Computed values

r²SCAN run on Ni2As [P-62m], (30-32) surface, no spin finished: surface formation energy = 0.96 J/m²
r2SCAN, for its lowest face run on Ti3MnCo4 [R-3m, No. 166] finished: surface energy γ = 2.47 J/m², electron work function = 4.44 eV
band alignment (HSE06, as a correction to r2SCAN+rVV10) run on Ag2ZnSiSeS3(110) slab [Cm, No. 8] (remark: from the mean of two faces 0.6 eV apart; about 0.7 eV more on a face of like energy) finished: depth of the valence band edge below the water oxidation level at pH 7 with the HSE06 hybrid functional = 0.84 eV
HSEsol run on Zn16Si16Sb31N [P1, No. 1], without spin polarization finished: computed bandgap energy = 0.77 eV
r²SCAN run on Li2CuP [P6_3/mmc, No. 194] finished: volume = 13.4 A^3/atom; vs expt.: volume = 13.67 Å³/atom (150 K, diffraction)
a search for surface states (r2SCAN) run on Zr4Sb2O11 [C2/c, No. 15] (remark: a learned potential puts a cut that couldn't be used 0.14 J/m² lower) finished: computed intrusion of empty surface bands into the bulk gap = 0.35 eV, computed extension of filled surface states into the gap from the valence band edge = 0.50 eV, computed total in-gap energy width of surface states = 0.85 eV
r2SCAN+rVV10 run on Ta2Se3 [P2_1/m, No. 11] finished: crystal elongation from the Wulff construction = 1.03, particle flatness (Wulff model) = 2.46, Wulff area fraction of the main facet family = 55 %, weighted surface energy γ̄ (Wulff shape) = 0.56 J/m², energy of formation for a particle 5 nanometres in size = -0.758 eV atom⁻¹, sphericity (Wulff construction) = 0.75
HSE06 run on BS (boron monosulfide) [R3m, No. 160] finished: computed bandgap energy = 2.92 eV; vs expt.: BS (rhombohedral layered r-BS, R-3m): band gap = 3.1 eV (powder, 300 K, UV-visible absorption spectroscopy)
GGA-PBEsol run on TiV3C2As2 [P3m1, No. 156] finished: volume = 11.8 A^3/atom
revTPSS run on CuAl2-type iron digermanide finished: computed bandgap energy = 0.00 eV; vs expt.: band gap = 0 eV (metallic, no gap)
r²SCAN run on Sc2W3O12 [Pbcn] finished: depth of the electron polaron state below the conduction band minimum = 1.83 eV, energy gain on self-trapping of an excess electron = 0.54 eV
r²SCAN run on Al2CO (aluminum monoxycarbide) [R-3m, No. 166] finished: G = 137 GPa, Young's modulus = 335 GPa
r²SCAN run on LaMg4Sn2(221) slab [P4_2/mnm, No. 136] (remark: on (221), next to La) finished: ΔE‡_diss(CH4*, r²SCAN) = 1.18 eV, E_a(CH4(g) dissociative adsorption, r2SCAN) = 0.903 eV, CH4 dissociation TS energy (r2SCAN) = 0.90 eV
HSE06 run on OsSi2 (osmium disilicide) [Cmce, No. 64] finished: computed lowest direct bandgap = 1.59 eV
an optimally tuned hybrid (PBE-based, with a spin-orbit correction) run on anti-Ruddlesden-Popper Ca4Sb2O finished: computed smallest vertical gap minus fundamental gap at the optimally tuned hybrid level = 0.31 eV
r²SCAN run on PrMg8Zn4 [I4/mmm, No. 139] finished: volume = 20.1 A^3/atom
r²SCAN run on W2P3 [C2/m, No. 12] finished: G = 107 GPa, Young's modulus = 259 GPa
r2SCAN, against HSE06's band edges run on Ti2Sn3O10 [Cmm2, No. 35], Cr_Ti center finished: depth of the donor charge transition level from the CBM = 2.40 eV, E_A − E_V = 1.77 eV, trap depth of the deepest defect level, relative to the nearest band edge = 1.77 eV
r2SCAN+rVV10 run on Tb4Se3 [R-3m, No. 166] finished: volume = 25.5 A^3/atom
r²SCAN run on Ta2CoB2 [Immm, No. 71] finished: net spin moment = 0.00 Bohr magnetons per atom
r2SCAN+rVV10 run on Nb2Te3 [P2_1/m, No. 11] finished: G = 39 GPa, Young's modulus = 97 GPa
r²SCAN run on Li3AgZn(01-15) slab [R3m, No. 160] finished: surface formation energy = 0.76 J/m²
r²SCAN run on NaYIrO4(110) slab [Pnma, No. 62] finished: surface formation energy = 1.14 J/m²
r2SCAN+rVV10 run on CdGe2I6 [P-31m, No. 162] finished: E_form = -0.44 eV atom⁻¹
r²SCAN run on Ba3La2O6(01-13) slab [P-3m1, No. 164] finished: valence band maximum below the vacuum level = 3.88 eV
r2SCAN, initial state alone run on α-gadolinium molybdate, element: O finished: mean initial-state O 1s core-level binding energy = 526.61 eV, initial-state ΔE_B of O 1s (max − min over sites) = 0.45 eV
BEEF-vdW, on RPBE's structures run on La2Mn2Si2C(001) slab [C2/m, No. 12] finished: H adsorption energy (BEEF-vdW) = -0.35 eV, N adsorption energy (BEEF-vdW) = -0.64 eV, BEEF-vdW adsorption energy of H relative to that of N = 0.29 eV
r²SCAN run on Heusler Rh2MnGe [Fm-3m] finished: G = 65 GPa, Young's modulus = 178 GPa
r²SCAN run on CuHf7Zr8O32 [I-42m, No. 121] finished: E_form = -3.48 eV atom⁻¹
r2SCAN+rVV10 run on CaYCu [Cmcm], (010) surface finished: surface formation energy = 0.52 J/m²
r²SCAN run on AgIn5S8(110) slab [F-43m, No. 216] finished: surface formation energy = 0.52 J/m²
r²SCAN run on Tb2HfAl9(001) slab [P4/mmm, No. 123] finished: surface formation energy = 1.30 J/m²